DFT results

At the PET-OMat-S (machine-learned potential) level, tetragonal CaMgS2 in P4/mmm shows a bulk elastic modulus of 65 GPa. At the rMGGAC level, Al3P2As in Imm2 (remark: doubtful) shows a conduction-band effective mass of 0.33 m_e. According to GAM, Ti5W in P4/mmm has an average DOS within approximately ±0.2 eV of the Fermi level of 2.027 states/eV per atom. At the r²SCAN level, orthorhombic V5Ru in Cmmm ((100) plane strained biaxially by +1.5%, remaining dimensions unchanged) shows an average DOS within approximately ±0.2 eV of the Fermi level of 1.029 states/eV per atom, an elastic strain energy of 8.822 meV/atom and an average in-plane normal stress (+ tensile, − compressive) of 6.753 GPa. At the r²SCAN+SOC level, trigonal CrTiSi2C4 in P3m1 shows a total magnetic moment per atom of 0.25 Bohr magnetons per atom. At the r²SCAN+rVV10 level, WOF3 in Cmcm (+1.6% biaxial strain in the (100) plane) shows a perpendicular strain ε⊥ along the (100) normal of -0.497 %. At the PET-OMAD-S (machine-learned potential) level, monoclinic Lu10PN in P2/m shows a bulk elastic modulus of 52 GPa. At the BEEF-vdW level, tetragonal CdNbPt2 in P4/mmm shows a volume of 17.3 Å³ per atom. At the HSE06 level, triclinic Mg2AsP7 in P1 ((001)-plane biaxial strain: -2%) shows a lowest optical phonon frequency at Γ (imaginary shown as negative) of 124.0 cm⁻¹. According to PBEsol, tetragonal B3N2P in I-4m2 has a conduction-band effective mass of 0.41 m_e. According to HISS, trigonal SrOsRuO6 in P312 has an energy of mixing ΔE_mix (reference states: SrRu2O6 and SrOs2O6, both in space group P-31m) of -79.67 meV/atom. According to PBEsol, triclinic BeCdGeS3O in P1 ((010)-plane biaxial strain: +2%) (remark: without LO-TO splitting) has a highest Γ-point phonon frequency of 772 cm⁻¹. At the HSE06 level, YPt2Zn in P4/mmm shows a volume of 17.5 Å³ per atom. At the r²SCAN level, orthorhombic CsAgSiC in Ama2 shows a ρ_calc of 3.138 g/cm³, an avg. NN distance rNN of 2.237 Å, a length of lattice vector a of 8.319 Å, a lattice constant b of 8.841 Å, a lattice parameter c of 8.083 Å and an average distance between each C atom and its closest neighbour of 1.656 Å. According to HISS, monoclinic HfMoSe4 in C2/m has a total magnetic moment per atom of 0.33 Bohr magnetons per atom. According to PBEsol, orthorhombic Ga5AlN4Sb2 in Pmm2 (remark: without LO-TO splitting) has a highest Γ-point phonon frequency of 674 cm⁻¹. According to r²SCAN, rhombohedral Na2TaBiO6 in R3 (at 8 gigapascals) (remark: without LO-TO splitting) has a highest Γ-point phonon frequency of 874 cm⁻¹. According to PBEsol, tetragonal Ti2AlSb3 in P-4m2 has a computed Eg of 0.00 eV. At the GW (G0W0 from r²SCAN) level, monoclinic calcium metavanadate in C2/m shows a computed Eg of 5.06 eV. At the HSE06 level, wolframite-type ScTaO4 in P2/c (+1.5% biaxial strain in the (010) plane) shows a computed Eg of 5.64 eV. According to PBEsol, rhombohedral RaNiBr6 in R-3m has a volume of 28.0 Å³ per atom. At the SevenNet-l3i5 (machine-learned potential) level, Hf8Ag2CuNi in I4/mmm shows a volume of 19.5 Å³ per atom. At the PBEsol level, Mg3CdO4 in P-6m2 shows a bulk elastic modulus of 124 GPa. At the r²SCAN level, tetragonal SrCoGa in P4/nmm (remark: doubtful) shows a phonon-limited basal-plane resistivity at room temperature of 66.90 μΩ-cm, an e-ph resistivity at room temperature (I ∥ c) of 31.36 μΩ-cm, an EPC constant λ of 0.100 and an average distance an electron travels between collisions at room temperature of 12.47 nm. According to PBEsol, rhombohedral Ca2Zn3O5 in R-3m has a conduction-band effective mass of 0.29 m_e. At the SG4 level, rhombohedral NbTa2C2 in R-3m (in the NbV2C2 lattice) shows an average DOS within approximately ±0.2 eV of the Fermi level of 0.282 states/eV per atom. According to PBEsol, tetragonal YCuOSe in P4/nmm has a lowest optical phonon frequency at Γ (imaginary shown as negative) of 57.43 cm⁻¹, a mean electronic dielectric constant ε∞ of 8.357 and a mean long-wavelength refractive index of 2.891. At the HSE06 level, delafossite YCuO2 in R-3m shows a computed Eg (direct) of 4.057 eV. At the HSE06@PBE level, monoclinic GaAl3N4 in Pm shows a computed Eg (direct) of 4.905 eV. Measurements on Al0.75Ga0.25N (alloy, wurtzite, P63mc) find a band gap of 5.25 eV (film, 300 K, deep-UV photoluminescence). At the r²SCAN level, hexagonal CsCaAt3 in P6_3/mmc shows a mean electronic dielectric constant ε∞ of 3.562, a mean long-wavelength refractive index of 1.887 and a Δn (ne − no) of 0.001. At the PET-OMat-S (machine-learned potential) level, hexagonal YCuSi in P-62m shows a volume of 18.1 Å³ per atom. When YCuSi (P63/mmc) is measured, the volume is 18.49 Å³/atom (diffraction). According to HSE12s, tetragonal MoRuHg in I4mm has a computed Eg of 0.00 eV.